{"formula": "MgSnTa₂O₈", "sg": "Amm2", "case": "under biaxial strain of +1% in the (010) plane, other dimensions fixed", "xc": "DFT-r2SCAN", "computed electronic band gap [eV]": 2.69}
{"formula": "In₂PAs", "sg": "P3m1", "case": "using the In₂PSb cell parameters", "xc": "DFT (LDA)", "computed electronic band gap [eV]": 0.00}
{"formula": "CrMoN2", "sg": "P-3m1", "xc": "AM05", "computed electronic band gap [eV]": 0.00}
{"formula": "Ca₃CTe", "sg": "Pm3̄m", "case": "uniaxial strain ∥ [001]: -2.25%", "xc": "PBE0", "computed electronic band gap [eV]": 0.00}
{"formula": "RuPtCu₂Al₈", "sg": "C222", "case": "-0.75% equibiaxial strain in (001)", "xc": "DFT (LDA)", "computed electronic band gap [eV]": 0.00}
{"formula": "MgAg₅Cd₄", "sg": "P4/mmm", "case": "-2% equibiaxial strain in (110)", "xc": "DFT-PBEsol", "computed electronic band gap [eV]": 0.00}
{"formula": "In2Al2AsSb3", "sg": "Pmm2", "case": "-0.8% biaxial strain in the (100) plane", "xc": "DFT-HSE06", "computed electronic band gap [eV]": 1.08}
{"formula": "Ge₃Hf₃N₈", "sg": "P6̄", "xc": "rSCAN", "computed electronic band gap [eV]": 2.04}
{"formula": "MgZnGe₂O₆", "sg": "R3", "case": "uniaxial strain ∥ [112̄0]: +2.4%", "xc": "HSE06@PBE", "computed electronic band gap [eV]": 4.70}
{"formula": "In₃Ga₂AlP₆", "sg": "P3m1", "xc": "HSE06@PBE", "computed electronic band gap [eV]": 1.42}
{"formula": "BaSrHf₂O₆", "sg": "P4/mmm", "case": "33% unlike-species pairs, P4/mmm ordering", "xc": "DFT-PBE", "computed electronic band gap [eV]": 3.83}
{"formula": "hafnium(IV) selenide (HfSe₂)", "sg": "P3̄m1", "case": "2 GPa", "experiment": "HfSe2 (P-3m1) at ambient pressure: band gap = 1.1 eV", "xc": "DFT-HSE06", "remark": "doubtful: the step to a band edge, which was taken from another method's bands, may not hold here", "computed electronic band gap [eV]": 0.56}